DFT results

* SrCaBr4 (R-3m), (11-20) surface, 10.4 Å film: HSE06@PBE computed bandgap 4.8 eV
* PdPtTe4 (P21/c), (010) surface plane, d_slab = 9.9 Å: PW91 computed bandgap 0.0 eV
* Nb3Ga3N8 (P-6): HSE06@PBE computed bandgap 2.0 eV
* Co3Hf3Ge2Si (P-6): DFT-PBE computed bandgap 0.0 eV
* Cu, (110) film, about 11 Å thick: PBE+D3(BJ) computed bandgap 0.0 eV
* NiLiO2 (I41/amd), (001) surface plane, d_slab = 4.2 Å: DFT-PBE computed bandgap 0.0 eV; vs expt.: bulk NiLiO2 (R-3m): band gap = 0.4 eV (powder)
* TiSc2SiO7 (Cm): PBE0 computed bandgap 6.8 eV
* rock salt SrS (Fm-3m): HSEsol computed bandgap 3.2 eV; vs expt.: band gap = 4.1 eV
* Tl3AsSeS2 (Cm): DFT-PBE computed bandgap 1.1 eV
* AlBN2 (Cm), (010) surface plane, d_slab = 8.2 Å: HSE06@PBE computed bandgap 3.2 eV
* α-Si3N4 (P31c): B3LYP computed bandgap 6.7 eV; vs expt.: optical gap = 5.6 eV (powder, diffuse reflectance edge)
* Ga2Sc2SiO8 (C2/m): DFT-PBEsol computed bandgap 3.4 eV